Boltzmann equation in r²SCAN predicts that VO2(B) has a wave-like tunneling fraction of the lattice thermal conductivity at 300 K from the Boltzmann transport equation with r2SCAN of 6.17 % and an average frequency-normalised phonon broadening at 300 K at the r2SCAN level of 2.2 %.

r2SCAN meta-GGA predicts that Ca2Pt7InP3 in I-4m2 has a K0 of 163 GPa.

r2SCAN meta-GGA gives AgCuCdSiS4 in I-4 a ρ_calc of 4.44 g/cc, an energy above the convex hull of competing phases of 11 meV/atom and a cohesive energy (E_coh) of 3.64 eV per atom.

r2SCAN meta-GGA gives Hf2TiN2 in C2/m a magnetic moment per atom of 0.00 Bohr magnetons per atom.

r²SCAN, intrinsic part, bands filled at 300 K predicts that YHf3N4 in P63/mmc has a collinear spin Hall conductivity from r2SCAN with spins parallel to the spin current of 63 ħ/e S/cm and an intrinsic spin Hall conductivity calculated with r²SCAN of -55 ħ/e S/cm.

HSE06+D3 predicts that Sr2Si in Pnma has a theoretical energy band gap of 0.70 eV.

HSE06 hybrid DFT predicts that CdZn2O3 in Cc has a theoretical energy band gap of 1.72 eV.

HSE06 hybrid DFT predicts that NdGaO3 in Pnma (remark: 4f levels left out) has a theoretical direct band gap of 5.68 eV. Measurements on it find a smallest direct gap of 6.29 eV (generalized ellipsometry).